At the PBE level, C1 Hf1 N1 Nb1 [R3m, #160] (keeping the TiNbCN lattice) shows a near-Fermi-level density of states (DOS, window half-width ≈ 0.2 eV) of 0.297 states/eV per atom, an average Fermi velocity of 7.252 10⁵ m/s, a Drude plasma energy ħω_p averaged over directions of 6.820 eV, an ωp (basal plane) of 7.408 eV, a c-axis Drude plasma frequency of 5.456 eV and an orientation-averaged ρλ product of 8.638 10⁻¹⁶ Ω m².
At the HSE06 level, ordered Cd0.5Zn0.5S [P-4m2, #115] (keeping the CdZnSe2 lattice) shows a computed direct band gap of 2.317 eV.
According to PBEsol, Heusler Ni2MnSb [Fm-3m, #225] has an atomic volume of 13.3 A^3/atom. As measured, Ni2MnSb (Fm-3m) has a volume of 13.50 Å³/atom (diffraction).
According to PBE, rutile-type tantalum dioxide has a near-Fermi-level density of states (DOS, window half-width ≈ 0.2 eV) of 0.405 states/eV per atom.
At the PBEsol0 level, As2 In6 P3 Sb1 [P31m, #157] ((0001)-plane biaxial strain: +2%) shows a computed direct band gap of 0.477 eV.
According to PBEsol, Ni2MnGa [Fm-3m] (+4.5% biaxial strain in the (111) plane, other dimensions held) has a near-Fermi-level density of states (DOS, window half-width ≈ 0.2 eV) of 0.717 states/eV per atom, an average Fermi velocity of 4.169 10⁵ m/s, a spin polarization ratio near the Fermi energy of -33.57 %, a largest single-site spin moment (m_max) of 3.353 μB, a strain-induced change in total energy of 57.17 meV per atom and a half-trace of the in-plane stress tensor (compression negative) of 15.51 GPa. When unstrained Ni2MnGa (Fm-3m) is measured, the ordered moment is 3.05 μB (for Mn, 220 K, powder neutron diffraction).
According to PBE, Au6SnSb [Pmm2] has a ΔEf of -0.02 eV atom⁻¹.
According to rev-vdW-DF2, As2 Mn1 Ni1 S6 [C2, #5] (keeping the MnNiP2S6 lattice) has a net magnetic moment μ of 0.10 μB per atom.